Computed values

MgSc2O4 (Fd-3m) | DD-RSH-CAM | computed excess of the least direct gap over the band gap by DD-RSH-CAM 0.00 eV
SrZnF4 (I41/a) | r2SCAN+rVV10 | bulk modulus 68 GPa
spinel MnGa2O4, double counting: following, kelvin: 600 | r2SCAN+DMFT at 600 K, paramagnetic | paramagnet's gap by DMFT 3.2 eV | paramagnet's largest lasting local moment along one axis by DMFT 4.83 μB | largest instantaneous local moment along one axis by DMFT 4.84 μB
orthorhombic Y5HfRh6 (Immm), (001) slab | r²SCAN | work function 3.5 eV
tetragonal Ag3AsS4 (I-42m), (112) slab | r²SCAN | surface energy 0.3 J/m²
orthorhombic CuGaTeSe (I2_12_12_1), substitutional Ru on the Cu site | the study of a defect (r2SCAN+rVV10, against HSE06's band edges) | defect's formation energy in mid-gap, under the growth that favours it 2.53 eV
cubic ordered Cd0.875Zn0.125Te (F-43m) | r2SCANh | volume 34 Å³ per atom
Ag2Ga2SeS3 (C2), Cu on Ga's site | r2SCAN, against HSE06's band edges | peak of the defect's emission 0.39 eV | defect's classical barrier to capture 0.27 eV
monoclinic Ag6Au7 (C2/m), NSP calculation | r2SCAN+rVV10 | volume 18 Å³ per atom
monoclinic Th2C2Te (C2/c) | r²SCAN | volume 22 Å³ per atom
trigonal FeIn36Te18Se17 (P3m1) | r2SCAN+rVV10 | volume 32 Å³ per atom
monoclinic Sr3Ga2 (C2/c) | r2SCAN+rVV10 | net magnetic moment 0.0 μB per atom
Gd3GaO6 (Cmc21) | r2SCAN+rVV10 | bulk modulus 149 GPa
calcite-type InBO3 | r2SCAN+rVV10 | volume 10 Å³ per atom [lab value: volume = 10.36 Å³/atom (296 K, diffraction)]
monoclinic In4SiO8 (C2/m), (111) slab | r²SCAN | ionization potential 6.6 eV
tetragonal YAu2Si2 (I4/mmm) | LDA | bulk modulus 139 GPa
tetragonal HfAg (P4/nmm) | r²SCAN | density 12.31 g/cm³ | energy above competing phases -31 meV/atom | cohesive energy 4.73 eV/atom | states at Fermi level 0.53 per eV per atom
triclinic Bi2Al4Se7 (P-1), NSP calculation | r²SCAN | computed band gap 1.5 eV
rhombohedral Sr3Ir2O9 (R-3c) | r²SCAN | largest atomic moment 0.93 μB | magnetisation 0.00 T | lead of parallel spins over the best other order -92 meV per magnetic atom
Heusler Mn2VGe (Fm-3m) | PBEsol | computed band gap 0.0 eV
monoclinic CsHg2Br5 (P2_1/m) | r²SCAN | net magnetic moment 0.0 μB per atom
monoclinic Ta3Nb2Ge4 (P2_1/c) | r²SCAN | bulk modulus 173 GPa
Cu4CdGe2S7 (Cc) | r²SCAN | volume 19 Å³ per atom
CuAlP2S6 (R3) | r²SCAN | density 2.76 g/cm³ | energy above competing phases 4 meV/atom | cohesive energy 3.74 eV/atom